Compound; Symmetry; Case; Method; Result; experiment
orthorhombic sodium zinc antimonide; Pbca; temperature: 300; Boltzmann equation in the hybrid HSE06; "mean lattice thermal conductivity in HSE06 at 300 K 1.36 W/(m K); lattice thermal conductivity in its worst direction at 300 K by the Boltzmann equation in HSE06 1.31 W/(m K); ratio of the best direction's lattice thermal conductivity to the worst's at 300 K by the Boltzmann equation in HSE06 1.11; mean width of the phonons, as a share of their frequency, at 300 K by the Boltzmann equation in HSE06 3.20 %; share of the lattice thermal conductivity that is tunnelling between modes at 300 K by the Boltzmann equation in HSE06 18.00 %"; NaZnSb (P4/nmm): thermal conductivity = 1.5 W/(m K) (polycrystal, 100% dense, 295 K, less the electrons' part, total less Wiedemann-Franz part)
monoclinic GaMo2ReO8; Cm; temperature: 300; Boltzmann equation in the hybrid HSE06; "mean lattice thermal conductivity in HSE06 at 300 K 14.3 W/(m K); lattice thermal conductivity in its worst direction at 300 K by the Boltzmann equation in HSE06 7.65 W/(m K); ratio of the best direction's lattice thermal conductivity to the worst's at 300 K by the Boltzmann equation in HSE06 2.45; mean width of the phonons, as a share of their frequency, at 300 K by the Boltzmann equation in HSE06 0.84 %; share of the lattice thermal conductivity that is tunnelling between modes at 300 K by the Boltzmann equation in HSE06 1.55 %"; -
AlSiCN; P3m1; temperature: 300; Boltzmann equation in the hybrid HSE06; "mean lattice thermal conductivity in HSE06 at 300 K 313.5 W/(m K); lattice thermal conductivity in its worst direction at 300 K by the Boltzmann equation in HSE06 240.40 W/(m K); ratio of the best direction's lattice thermal conductivity to the worst's at 300 K by the Boltzmann equation in HSE06 1.46; mean width of the phonons, as a share of their frequency, at 300 K by the Boltzmann equation in HSE06 0.19 %; share of the lattice thermal conductivity that is tunnelling between modes at 300 K by the Boltzmann equation in HSE06 0.02 %"; -
Mg12Se2S21; P3; temperature: 300; Boltzmann equation in the hybrid HSE06; "mean lattice thermal conductivity in HSE06 at 300 K 1.62 W/(m K); lattice thermal conductivity in its worst direction at 300 K by the Boltzmann equation in HSE06 1.61 W/(m K); ratio of the best direction's lattice thermal conductivity to the worst's at 300 K by the Boltzmann equation in HSE06 1.01; mean width of the phonons, as a share of their frequency, at 300 K by the Boltzmann equation in HSE06 3.10 %; share of the lattice thermal conductivity that is tunnelling between modes at 300 K by the Boltzmann equation in HSE06 41.12 %"; -
hexagonal AlRhO3; P6_3/mmc; temperature: 300; Boltzmann equation in the hybrid HSE06; "mean lattice thermal conductivity in HSE06 at 300 K 102.2 W/(m K); lattice thermal conductivity in its worst direction at 300 K by the Boltzmann equation in HSE06 39.19 W/(m K); ratio of the best direction's lattice thermal conductivity to the worst's at 300 K by the Boltzmann equation in HSE06 3.41; mean width of the phonons, as a share of their frequency, at 300 K by the Boltzmann equation in HSE06 0.38 %; share of the lattice thermal conductivity that is tunnelling between modes at 300 K by the Boltzmann equation in HSE06 0.28 %"; -
tetragonal potassium yttrium tetrafluoride; P4/mmm; temperature: 300; Boltzmann equation in the hybrid HSE06; "mean lattice thermal conductivity in HSE06 at 300 K 4.4 W/(m K); lattice thermal conductivity in its worst direction at 300 K by the Boltzmann equation in HSE06 2.53 W/(m K); ratio of the best direction's lattice thermal conductivity to the worst's at 300 K by the Boltzmann equation in HSE06 2.13; mean width of the phonons, as a share of their frequency, at 300 K by the Boltzmann equation in HSE06 4.60 %; share of the lattice thermal conductivity that is tunnelling between modes at 300 K by the Boltzmann equation in HSE06 8.00 %"; -
monoclinic SrTh4V6O24; C2; temperature: 300; Boltzmann equation in the hybrid HSE06; "mean lattice thermal conductivity in HSE06 at 300 K 2.24 W/(m K); lattice thermal conductivity in its worst direction at 300 K by the Boltzmann equation in HSE06 1.90 W/(m K); ratio of the best direction's lattice thermal conductivity to the worst's at 300 K by the Boltzmann equation in HSE06 1.48; mean width of the phonons, as a share of their frequency, in HSE06 at 300 K 2.4 %; share of the lattice thermal conductivity that is tunnelling between modes at 300 K by the Boltzmann equation in HSE06 23.10 %"; -
monoclinic CsRb2GaOS2; P2_1/c; temperature: 300; Boltzmann equation in the hybrid HSE06; "mean lattice thermal conductivity in HSE06 at 300 K 0.37 W/(m K); lattice thermal conductivity in its worst direction at 300 K by the Boltzmann equation in HSE06 0.33 W/(m K); ratio of the best direction's lattice thermal conductivity to the worst's at 300 K by the Boltzmann equation in HSE06 1.21; mean width of the phonons, as a share of their frequency, at 300 K by the Boltzmann equation in HSE06 7.49 %; share of the lattice thermal conductivity that is tunnelling between modes at 300 K by the Boltzmann equation in HSE06 49.74 %"; -
monoclinic SnWMo2O8; Cm; temperature: 300; Boltzmann equation in the hybrid HSE06; "mean lattice thermal conductivity in HSE06 at 300 K 23.7 W/(m K); lattice thermal conductivity in its worst direction at 300 K by the Boltzmann equation in HSE06 17.14 W/(m K); ratio of the best direction's lattice thermal conductivity to the worst's at 300 K by the Boltzmann equation in HSE06 1.59; mean width of the phonons, as a share of their frequency, at 300 K by the Boltzmann equation in HSE06 0.57 %; share of the lattice thermal conductivity that is tunnelling between modes at 300 K by the Boltzmann equation in HSE06 0.63 %"; -
double perovskite Ba2ScSbO6; -; temperature: 300; Boltzmann equation in the hybrid HSE06; "mean lattice thermal conductivity in HSE06 at 300 K 8.3 W/(m K); lattice thermal conductivity in its worst direction at 300 K by the Boltzmann equation in HSE06 8.31 W/(m K); ratio of the best direction's lattice thermal conductivity to the worst's at 300 K by the Boltzmann equation in HSE06 1.00; mean width of the phonons, as a share of their frequency, at 300 K by the Boltzmann equation in HSE06 1.60 %; share of the lattice thermal conductivity that is tunnelling between modes at 300 K by the Boltzmann equation in HSE06 3.48 %"; -
cubic perovskite strontium metasilicate; -; temperature: 300; Boltzmann equation in the hybrid HSE06; "mean lattice thermal conductivity in HSE06 at 300 K 17.3 W/(m K); lattice thermal conductivity in its worst direction at 300 K by the Boltzmann equation in HSE06 17.32 W/(m K); ratio of the best direction's lattice thermal conductivity to the worst's at 300 K by the Boltzmann equation in HSE06 1.00; mean width of the phonons, as a share of their frequency, at 300 K by the Boltzmann equation in HSE06 1.91 %; share of the lattice thermal conductivity that is tunnelling between modes at 300 K by the Boltzmann equation in HSE06 3.01 %"; -
triclinic Cu3Ta7O19; P-1; temperature: 300; Boltzmann equation in the hybrid HSE06; "mean lattice thermal conductivity in HSE06 at 300 K 3.43 W/(m K); lattice thermal conductivity in its worst direction at 300 K by the Boltzmann equation in HSE06 2.84 W/(m K); ratio of the best direction's lattice thermal conductivity to the worst's at 300 K by the Boltzmann equation in HSE06 1.45; mean width of the phonons, as a share of their frequency, in HSE06 at 300 K 2.8 %; share of the lattice thermal conductivity that is tunnelling between modes at 300 K by the Boltzmann equation in HSE06 21.95 %"; -